Computed values

Measurements on Co (fcc, Fm-3m) find a = 3.55 Å (298 K) and a density of 8.8 g/cm³ (298 K). We ran DFT (PBEsol) on Co (Fm-3m) (spins ferromagnetic) and found that its lattice constant a is 3.464 Å, its density is 9.415 g/cm³ and its mean distance to the nearest neighbour is 2.450 Å. In the lab, unstrained SrPd2Sb2 (high-temperature form, ThCr2Si2 type, I4/mmm) shows a = 4.588, c = 10.737 Å. When ThCr2Si2-type SrPd2Sb2 (I4/mmm) (+0.75% biaxial strain in the (001) plane) is calculated with DFT (PBEsol), the lattice constant a is 4.648 Å, the lattice constant c is 10.80 Å, the density is 7.742 g/cm³, the mean distance to the nearest neighbour is 2.829 Å, the shortest distance from Sr to its first shell of neighbours is 3.563 Å and the longest distance from Sr to its first shell of neighbours is 3.964 Å. We ran DFT (PBE) on GeNi2SiYb (I4mm, no. 107) and found that its lattice constant a is 4.028 Å, its lattice constant c is 9.725 Å, its density is 8.233 g/cm³, its mean distance to the nearest neighbour is 2.466 Å, its shortest distance from Si to its first shell of neighbours is 2.286 Å and its longest distance from Si to its first shell of neighbours is 2.524 Å. In experiments on unstrained LaP2Ru2 (ThCr2Si2-type tetragonal, I4/mmm), a = 4.025, c = 10.662 Å (powder X-ray diffraction). When LaP2Ru2 (I4/mmm, no. 139) (ε_biax = +2.4% in the (110) plane) is calculated with r2SCAN meta-GGA, the lattice constant a is 4.057 Å, the lattice constant c is 11.21 Å, the density is 7.257 g/cm³, the mean distance to the nearest neighbour is 2.517 Å, the shortest distance from Ru to its first shell of neighbours is 2.329 Å and the longest distance from Ru to its first shell of neighbours is 2.329 Å. We ran PBE+U on CsF13Ni4 (I-4, no. 82) and found that its lattice constant a is 8.702 Å and its lattice constant c is 7.963 Å. We ran PBE+D3(BJ) on MoSe4Ta (P-6m2, no. 187) and found that its lattice constant a is 3.354 Å, its lattice constant c is 12.65 Å, its density is 7.987 g/cm³ and its mean distance to the nearest neighbour is 2.562 Å. When Al2Ga2O8Si (C2/m, no. 12) is calculated with DFT (PBE), the lattice constant a is 12.14 Å, the lattice constant b is 2.919 Å, the lattice constant c is 9.272 Å, the density is 4.370 g/cm³, the mean distance to the nearest neighbour is 1.832 Å and the β of the conventional cell is 126.1 °. When BaSrRu2O6 (Amm2) (+1.5% uniaxial strain along [100]) is calculated with DFT (PBE), the lattice constant a is 7.644 Å, the lattice constant b is 3.274 Å, the lattice constant c is 10.38 Å, the density is 6.684 g/cm³, the mean distance to the nearest neighbour is 2.138 Å and the shortest distance from O to its first shell of neighbours is 1.971 Å. Experimentally, unstrained Ga4Mn (cubic PtHg4 type, Im-3m) has a = 5.596 Å (300 K, powder X-ray diffraction). When Ga4Mn (Im-3m, no. 229) (uniaxial [111] strain of +1.5%) is calculated with DFT (PBE), the lattice constant a is 5.632 Å, the density is 6.207 g/cm³, the mean distance to the nearest neighbour is 2.437 Å, the shortest distance from Mn to its first shell of neighbours is 2.429 Å, the longest distance from Mn to its first shell of neighbours is 2.468 Å and the mean transverse strain is -0.323 %. Measurements on SiO2 (P3121) find a = 4.914, c = 5.405 Å (α-quartz) and a density of 2.65 g/cm³ (β-quartz (low-temperature form, trigonal), 293 K). We ran DFT (PBE) on alpha-quartz SiO2 (P3121) and found that its lattice constant a is 5.025 Å, its lattice constant c is 5.519 Å, its density is 2.480 g/cm³, its mean distance to the nearest neighbour is 1.636 Å, its shortest distance from O to its first shell of neighbours is 1.636 Å and its longest distance from O to its first shell of neighbours is 1.639 Å. When TaNbO5 (Pmm2) (+1% uniaxial strain along [001]) is calculated with DFT (PBE), the lattice constant a is 3.854 Å, the lattice constant b is 7.414 Å, the lattice constant c is 6.284 Å, the density is 6.546 g/cm³, the mean distance to the nearest neighbour is 1.941 Å and the shortest distance from O to its first shell of neighbours is 1.907 Å. Measurements on BiISe (Pnma) find a = 8.697, b = 4.221, c = 10.574 Å (293 K, diffraction, on the paper's own axes). Measurements on unstrained BiISe (Pnma) find a density of 7.16 g/cm³ (298 K, X-ray). When BiISe (Pnma, no. 62) (uniaxial [010] strain of +0.8%) is calculated with PBE+D3(BJ), the lattice constant a is 8.651 Å, the lattice constant b is 4.242 Å, the lattice constant c is 10.46 Å, the density is 7.178 g/cm³, the mean distance to the nearest neighbour is 2.916 Å and the shortest distance from Bi to its first shell of neighbours is 2.751 Å.